First-principles data

Formula & Symmetry & Case & Method & Remark & Result & experimental value \\
\hline
Si4GeSn3 & P-43m & - & r2SCAN meta-GGA & - & calculated electronic band gap 0.21 eV & - \\
CaMg5Se6 & Cm & - & r²SCAN+rVV10 & doubtful: it includes the strain energy of another functional's geometry & E_form -1.52 eV per atom & - \\
AgTlGeF6 & P312 & - & r2SCAN meta-GGA & - & a-axis lattice constant 5.885 Å; density ρ 5.159 g/cc; mean nearest-neighbour distance 1.989 Å; smallest first-neighbour distance of germanium 1.808 Å; longest Ge bond length in the first coordination shell 1.808 Å & - \\
NbAs2 & C2/m & biaxially strained by +0.5% in the (001) plane & PET-OMat-S+D3(BJ) (machine-learned potential) & without LO-TO splitting & highest-frequency Γ mode without LO–TO splitting 278 cm-1 & unstrained NbAs2 (monoclinic, C2/m): highest zone-centre phonon = 300 cm⁻¹ (single crystal, 10 K, polarized Raman scattering) \\
rock-salt SnAs & Fm-3m & at 4 GPa & DFT (PBEsol) & without LO-TO splitting & highest-frequency Γ mode without LO–TO splitting 118 cm-1 & - \\
Pb2SnS2Te & P-3m1 & - & r²SCAN-L & doubtful & harmonic average of the effective mass of holes over crystal directions 0.126 m0 & - \\
ZrAu2Ga & I4/mmm & - & PET-OMAD-S (machine-learned potential) & - & G_Hill 18.67 GPa; Hill-averaged Young's modulus 53.50 GPa; elastic constant C11 147.8 GPa; elastic constant C12 118.2 GPa; elastic constant C13 129.0 GPa; elastic constant C33 142.1 GPa & - \\
ZrV3C4 & Pm-3m & in the ZrTa3C4 lattice & DFT (PBEsol) & - & mean nearest-neighbour distance 2.245 Å; average distance from the V site to its 6 nearest neighbors 2.245 Å & - \\